compound, space group, case, functional, remark, result, experimental value
CdHgZn3Te5 (cadmium mercury zinc telluride), R3m, "(11-20) facet, 4.4 Å film", HISS, -, calculated band gap 3.0 eV, -
(110) intermetallic TiNi4 surface, I4/m, 15.9 Å film, LDA, -, calculated band gap 0.0 eV, -
PdNi3GeSi3, R3, "neutral Si vacancy defect, 32-atom cell, from the pure elements", GGA-PBEsol, -, defect formation energy -0.4 eV, -
intermetallic TiTaCr4, F-43m, "substitutional Mn on the Ti site, 1 in 4", r2SCAN+rVV10, -, density of states within about 0.4 eV of the Fermi level 0.654 states/eV per atom; spin polarisation near the Fermi level 14.99 %; net spin moment of the cell 4.408 μB; largest spin moment on one atom 3.621 μB, -
intermetallic BaMgPt2Al, I-4m2, -, PET-OMAD-S (machine-learned potential), -, energy of formation -0.8 eV per atom, -
YI3 (yttrium iodide), R-3, -, MACE-MPA-0+D3(BJ) (machine-learned potential), -, volume 42 Å³ per atom, "volume 42.23 Å³/atom (293 K, diffraction)"
(10-10) intermetallic Sc4RhPd2Au surface, R-3m, 4.0 Å film, r²SCAN, -, surface energy 1.5 J/m², -
intermetallic NbCo9Al2, P4/mmm, -, HSE, -, largest spin moment on one atom 2.014 μB, -
La2Ni4GeP3, Cmm2, "substitutional As on the P site (site 3 of 3), 1 in 9", GGA-PBEsol, -, substitution energy 0.5 eV, -
LuScO3 (lutetium scandium oxide), Pnma, "(100) facet, 5.6 Å film", HSE12, -, electron affinity 2.2 eV, -
intermetallic LaScIn, P4/nmm, -, PBEsol+SOC, -, density of states within about 0.2 eV of the Fermi level 1.696 states/eV per atom, -
(001) Ba4PoI4 surface, C2/m, 10.4 Å film, r²SCAN, -, mean distance to the nearest neighbour 3.443 Å; distance between the film's outermost nuclei 8.420 Å; shortest distance between two atoms 3.365 Å, -
RbZnP, P63/mmc, "(11-20) surface, 10.1 Å film", HSE, -, ionization potential 3.9 eV, -
Cs2VF2Br4, I4/mmm, -, MACE-MPA-0+D3(BJ) (machine-learned potential), doubtful: it relaxed to a cell whose proportions differ from the given one's by over 8%, volume 32 Å³ per atom, -
LaTiO3, C2/m, "(001) surface, 5.8 Å film", r²SCAN, -, ionization potential 2.8 eV, -
Rh2Co5, R-3m, "(11-20) surface, 6.4 Å film", GGA-PBEsol, -, surface energy 2.7 J/m², -
Hf4NiGe4, C2/m, "V substituting for Hf (14-fold site), 1 in 12", r2SCAN+rVV10+SOC, -, density of states within about 0.4 eV of the Fermi level 0.437 states/eV per atom, -
intermetallic MnRuFeAl, R3m, -, PBEsol+DMFT, -, largest lasting moment of a d shell in the paramagnet 2.579 μB; largest instantaneous moment of a d shell 2.972 μB, -
intermetallic WMo3Cu2Al10, Cmmm, "neutral Mo antisite on the Al site (next to 6 Al, 2 Cu, 2 Mo and 2 W), 32-atom cell", r2SCAN+SOC, -, density of states within about 0.4 eV of the Fermi level 0.291 states/eV per atom, -
Tl2ZrF6 (thallium zirconium fluoride), P-3m1, "(10-10) facet, 5.3 Å film", r²SCAN, -, calculated smallest direct gap 6.014 eV, -
Sr2SeBr2, -, "substitutional Te on the Br site in a sheet, 1 in 14", HSE, -, lattice constant a 4.533 Å; height between the outermost atoms 6.908 Å; mean distance from the doped site to its 3 nearest neighbours 3.249 Å; change in area per atom 1.082 %, -
TaRu3Ge2 (tantalum ruthenium germanide), P4/mmm, "(101) facet, 11.4 Å film", GGA-PBEsol, -, work function 4.6 eV, -
(001) intermetallic ThPt2 surface, I4/mmm, 14.3 Å film, r²SCAN, -, surface energy 1.2 J/m², -
Ge3Si, Pmma, "substitutional Pb on the Ge site (site 3 of 3), 1 in 24", MACE-MPA-0 (machine-learned potential), -, substitution energy 1.1 eV, -
(001) Bi2SSe2 surface, Pnma, 17.3 Å film, HSE, -, mean distance to the nearest neighbour 2.698 Å; distance between the film's outermost nuclei 15.78 Å; shortest distance between two atoms 2.547 Å, -
Cu2GeS3, Cmc21, "Si substituting for Ge, 1 in 6", r²SCAN, -, lattice constant a 11.06 Å; lattice constant b 6.422 Å; lattice constant c 6.133 Å; mean distance from the doped site to its 4 nearest neighbours 2.167 Å; change in volume per atom -0.762 %, -
Mo2S2SeTe, Cm, -, MACE-MPA-0+D3(BJ) (machine-learned potential), without LO-TO splitting, top optical phonon 410 cm⁻¹, -
intermetallic Ba2SrZn2Ga2, R-3m, "neutral Ba vacancy defect, 28-atom cell", optB88-vdW, -, density of states within about 0.4 eV of the Fermi level 0.745 states/eV per atom, -
LaRuSn3, I4mm, "(100) surface, 9.5 Å film", GGA-PBEsol, -, surface energy 1.0 J/m², -
(010) intermetallic ZrPt6Zn5 surface, Cmmm, 6.0 Å film, vdW-DF2, doubtful: it includes the strain energy of another functional's geometry, surface energy 0.8 J/m², -
ThBrCl, P21/m, "sheet, 2 layers", rev-vdW-DF2, -, density of states within about 0.2 eV of the Fermi level 0.478 states/eV per atom, -
BaSrCu2Si2 (barium strontium copper silicide), P-3m1, -, r²SCAN, -, density of states within about 0.2 eV of the Fermi level 0.654 states/eV per atom, -